DFT results

With HSE12, we obtain for MgZnCd5Te7 (Cm) (at 4 GPa) a calculated band gap of 2.4 eV.
Calculations on Li2NaTa3O9 (P-3m1) with r²SCAN yield a formation energy of -2.8 eV per atom.
Calculations on Ta2ZrWC3 (R3m) (at the lattice parameters of Ta2NbWC3) with HSE yield a density of states within about 0.2 eV of the Fermi level of 0.283 states/eV per atom.
Calculations on InBiS2 (R-3m) with PET-OMat-S (machine-learned potential) yield a bulk modulus of 42 GPa.
With r²SCAN, we obtain for IrCo2AlGa2 (I4mm) a density of 10.74 g/cm³, a mean distance to the nearest neighbour of 2.484 Å, a lattice constant a of 4.133 Å, a lattice constant c of 17.25 Å, a mean distance from Al to its 14 nearest neighbours of 2.673 Å and a mean distance from Ga to its 14 nearest neighbours of 2.691 Å.
With WC, we obtain for ZrPdTe4 (P-3m1) (remark: doubtful: it includes the strain energy of another functional's geometry) a formation energy of -0.6 eV per atom.
With MS0, we obtain for K5RbOTe2 (I4mm) an energy of mixing from Rb6OTe2 and K6OTe2 in the Fm-3m structure of 2.437 meV/atom.
With HSE, we obtain for Li2CdSiSe4 (I-4) (-2.4% uniaxial strain along [100], other dimensions held) a mean distance to the nearest neighbour of 2.385 Å, a shortest distance from Si to its first shell of neighbours of 2.272 Å and a longest distance from Si to its first shell of neighbours of 2.274 Å.
With vdW-DF2, we obtain for MgLaScPt2 (F222) a volume of 24 Å³ per atom.
Calculations on ordered NaIn0.5Ga0.5Te2 (I-42m) with DFT-LDA yield a calculated smallest direct gap of 0.551 eV.
Calculations on Hf2CrIn (P4/mmm) ([100] axis strained uniaxially by +1.6%) with OFR2 yield a volume of 19 Å³ per atom.
With DFT-LDA, we obtain for SrAg2Se2 (P-3m1) a lowest optical phonon at the zone centre (negative if imaginary) of 58.80 cm⁻¹.
Calculations on Ag2CdGeS2Se2 (Fmm2) with GGA-PBEsol yield a volume of 24 Å³ per atom.
With r²SCAN, we obtain for Mg3STe2 (P-3m1) a volume of 23 Å³ per atom.
Calculations on PdPt2Bi2 (R-3m) (+2% biaxial strain in the (0001) plane) with HSE yield a calculated band gap of 0.0 eV.
With rVV10, we obtain for GaSbSSe2 (P3m1) a formation energy of -0.4 eV per atom.
Calculations on Cu3Ni (R-3m) with optB88-vdW+SOC yield a density of states within about 0.2 eV of the Fermi level of 0.494 states/eV per atom.
In experiments on Mn3B4 (Immm), the volume is 8.24 Å³/atom (diffraction). With MACE-MPA-0 (machine-learned potential), we obtain for Mn3B4 (Immm) a volume of 8 Å³ per atom.
With HSE, we obtain for AlW2C2 (Immm) (remark: without LO-TO splitting) a highest zone-center phonon frequency of 732 cm⁻¹.
With PET-OMat-S (machine-learned potential), we obtain for ordered NaAl0.5In0.5H4 (Amm2) a bulk modulus of 12 GPa.
Calculations on LaGa3Al4 (P4/mmm) with GGA-PBEsol yield a formation energy of -0.3 eV per atom.
With HSE12s, we obtain for SnPtS2Se2 (P2/m) a calculated band gap of 1.3 eV.
Calculations on Cs3AgTe (P63/m) (-1.5% uniaxial strain along [0001], other dimensions held) with GGA-PBEsol (remark: without LO-TO splitting) yield a highest zone-center phonon frequency of 174 cm⁻¹.
Calculations on MgYPdRh (F-43m) (at the lattice parameters of MgYPdAg) with HSE yield a calculated band gap of 0.0 eV.